Calculated properties

intermetallic Pt₂ZnAl (space group P4/mmm, no. 123); r2SCAN; average volume per atom 14.2 Å^3/atom
MgHg₄O₅ (magnesium mercury oxide) (space group I4̄m2, no. 119), (118) surface; r2SCAN+rVV10; surface energy γ 0.65 J m⁻²
Sr₂FeTaO₆ (strontium iron tantalum oxide) (space group C2/m, no. 12); r2SCAN+rVV10; average volume per atom 12.4 Å^3/atom [measured: Sr2FeTaO6 (P21/c): volume = 12.57 Å³/atom (diffraction)]
Cs7RbMg4(SeO4)8·24H2O (space group P1); r2SCAN; E_form -1.28 eV per atom
CuZn₃InS₅ (copper zinc indium sulfide) (space group P1, no. 1); DD-r2SCANH with spin-orbit coupling; difference between the lowest direct and fundamental band gaps (E_dir − E_g) in DD-r2SCANH 0.00 eV
intermetallic ScPd₄Au₄ (space group I4/mmm, no. 139), species: O2; r2SCAN; energy released on O₂ uptake 8.69 eV per molecule; O₂ uptake by weight in the first reaction step 0.8 %
BeCdGe₂As₄ (space group I4̄, no. 82); HSE06; theoretical bandgap energy 1.02 eV
Ti₅N₂ (titanium nitride) (space group C2/c, no. 15), (510) surface; r2SCAN; surface energy γ 2.28 J m⁻²
La₅Bi₂O₁₂ (lanthanum bismuth oxide) (space group C2/m, no. 12); r2SCAN; mass density 6.84 g/cm³; energy relative to competing phases 83 meV/atom; cohesion energy 5.86 eV per atom; N(E_F) 0.12 per eV per atom
intermetallic Ca₃Tl₅ (space group Cmcm, no. 63); r2SCAN+rVV10; elongation of the Wulff shape 1.03; flatness of the equilibrium crystal shape 1.023; average surface energy of the equilibrium crystal shape 0.71 J m⁻²; E_form (5 nm NP) -0.264 eV per atom; Wulff crystal sphericity 0.94
Rb2AgVSe4 (space group Fddd); G0W0@r2SCAN (with r2SCAN's spin-orbit coupling added); theoretical smallest direct gap from G0W0 with spin-orbit coupling 2.41 eV; theoretical direct QP gap minus fundamental QP gap (G_0W_0, SOC included) 0.12 eV
intermetallic Cu₄Al (space group P2₁3, no. 198); r2SCAN; magnetic moment per atom 0.00 μB per atom
Sr₂MnZrO₆ (strontium manganese zirconium oxide) (space group Fm3̄m, no. 225), (211) surface; the study of adsorption in HSE06 (starting from r2SCAN's structures); energy of adsorption of OH from the Heyd–Scuseria–Ernzerhof (HSE06) functional 0.12 eV
Ca2RuZn3 (space group R-3m), (10-11) surface; r2SCAN; surface energy γ 0.89 J m⁻²
KNdTe₄ (potassium neodymium telluride) (space group P4/nbm, no. 125); HSE06 (remark: 4f levels left out); theoretical E_g^dir 1.58 eV
Ba₂₄Ge₇SiO₄₀ (space group I4̄m2, no. 119); r2SCANh; E_form -2.80 eV per atom
L21 Pd₂MnGe; r2SCAN; minimum anti-site pair energy 0.35 eV
Cd2ZnTe2Se (space group Cmc21); r2SCAN; minimum anti-site pair energy 0.11 eV
CaMnI₄ (calcium manganese iodide) (space group C2/m, no. 12); r2SCAN+rVV10; mass density 4.53 g/cm³; energy relative to competing phases 18 meV/atom; cohesion energy 3.23 eV per atom
ZnMn11O16 (space group C222); r2SCAN+U; E_form -2.04 eV per atom
stillwellite-type LaSiBO₅ (space group P3₁, no. 144); r2SCAN (on a learned potential's structures, which DFT didn't relax again where its forces were small, with any size correction from that potential's own relaxations); migration energy E_m of Cu_i along the easiest route 1.071 eV
MgCdSi2P4 (space group I-4); the study of doping limits (r2SCAN, against HSE06's band edges); n-type doping limit (E_CBM − E_F) -0.18 eV; p-type Fermi level limit above E_v 0.25 eV
KErTe₂ (potassium erbium telluride) (space group R3̄m, no. 166); r2SCAN; B_0 31 GPa
AuAsI (space group P1̄, no. 2), v(I)⁰; r2SCAN+rVV10; vacancy-induced change in total magnetic moment 1 Bohr magnetons